DFT results

formula  space group  system  lab value  functional  result
tetragonal Gd2Pd2Pb  P4/mbm, tetragonal  -  a = 7.783, c = 3.721 Å (diffraction)  DFT-PBEsol  density 10.99 g/cm³; mean distance to the nearest neighbour 2.858 Å; lattice constant a 7.737 Å; lattice constant c 3.707 Å; mean distance from the Gd site to its 6 nearest neighbours 2.951 Å
rhombohedral GaVGe2  R3m, rhombohedral  -  -  DFT-r2SCAN  density of states within about 0.2 eV of the Fermi level 0.680 states/eV per atom; mean Fermi velocity 4.374 10⁵ m/s
orthorhombic In3As2Sb  Imm2, orthorhombic  -  -  optB88-vdW  volume 31.6 Å³ per atom
tetragonal ordered W0.75Mo0.25O3  P4, tetragonal  -2% biaxial strain in the (001) plane  -  PET-OMAD-S (machine-learned potential)  volume 13.2 Å³ per atom
Y3AlO6  Cm  -  -  DFT-PBEsol  mean electron effective mass 0.44 electron masses
monoclinic ordered Sn0.5Si0.5O2  P2_1, monoclinic  -  -  DFT-r2SCAN  mean electron effective mass 0.58 electron masses
ordered Sn0.5Ge0.5STe0.25Se0.75  -  nanosheet, -0.8% biaxial strain in its plane  -  HSE03  work function 5.69 eV
orthorhombic LaNiZn2  Cmmm, orthorhombic  +1.2% uniaxial strain along [010]  -  DFT-PBE  computed band gap 0.00 eV
zincblende niobium(III) nitride  -  -  -  DFT-PBE  density of states within about 0.2 eV of the Fermi level 0.691 states/eV per atom; mean Fermi velocity 3.755 10⁵ m/s; energy relative to the WC type structure 421.4 meV/atom
orthorhombic ordered Ge0.5Si0.5O2  C222_1, orthorhombic  +2% uniaxial strain along [001]  -  GLLB-SC  mean electron effective mass 0.59 electron masses
TiZrTaNbS8  P2/m  -  -  DFT-PBEsol  computed band gap 0.00 eV
hexagonal close-packed zinc metal  -  at 4 GPa  Zn (P63/mmc) at ambient pressure: melting point 419.46 °C (polycrystal, 99.993% Zn, cast)  DFT-PBEsol  density of states within about 0.2 eV of the Fermi level 0.175 states/eV per atom; mean Fermi velocity 14.65 10⁵ m/s; melting point 829.9 K
β-trisilicon tetranitride  -  +0.75% biaxial strain in the (0001) plane  -  DFT-PBE  strain normal to the (0001) plane -0.289 %
Hf4Zr3Sn  Pmm2  -1% uniaxial strain along [010]  -  DFT-PBE  density of states within about 0.2 eV of the Fermi level 0.910 states/eV per atom; energy relative to the unstrained cell 0.994 meV/atom; uniaxial stress, positive in tension -1.491 GPa
rhombohedral MgSiO3 (magnesium metasilicate)  R3c, rhombohedral  -1.2% biaxial strain in the (0001) plane  unstrained MgSiO3 (Pbca): volume 10.39 Å³/atom (diffraction)  DFT-PBE  volume 8.5 Å³ per atom
B3 magnesium monosulfide  -  +1.5% uniaxial strain along [111]  unstrained MgS (cubic, Fm-3m): density 2.68 g/cm³ (theoretical density); unstrained MgS (zincblende, F-43m): a = 5.62 Å  DFT-r2SCAN  lattice constant a 5.676 Å; density 2.048 g/cm³; mean distance to the nearest neighbour 2.455 Å; shortest distance from Mg to its first shell of neighbours 2.455 Å; longest distance from Mg to its first shell of neighbours 2.466 Å; mean transverse strain -0.402 %
ordered In0.75Ga0.25Te  -  nanosheet  -  DFT-PBE  computed band gap 1.28 eV
LaAl2Zn2  P-3m1  -  -  DFT-PBE  resistivity times mean free path, ρλ (along c) 11.29 10⁻¹⁶ Ω m²
trigonal Cd2HgSeTe2  P3m1, trigonal  -  -  DFT-PBE  lowest optical phonon at the zone centre (negative if imaginary) 22.80 cm⁻¹
rhombohedral ordered In0.5Al0.5P0.5As0.5  R3m, rhombohedral  on the lattice of InGaPAs  -  GFN1-xTB (tight binding)  lowest optical phonon at the zone centre (negative if imaginary) 29.17 cm⁻¹
orthorhombic ZrSbH3  Cmcm, orthorhombic  -  -  DFT-PBE  volume 12.1 Å³ per atom
cubic ordered Si0.625Ge0.375  P-43m, cubic  -1% biaxial strain in the (110) plane  -  DFT-PBEsol  volume 20.6 Å³ per atom
C40 chromium disilicide  -  -2.25% biaxial strain in the (0001) plane, other dimensions held  -  SevenNet-0 (machine-learned potential)  energy relative to the unstrained cell 17.24 meV/atom; mean in-plane stress, positive in tension -11.13 GPa
orthorhombic SnGa2O4  Ama2, orthorhombic  -  -  DFT-PBE  formation energy -1.58 eV per atom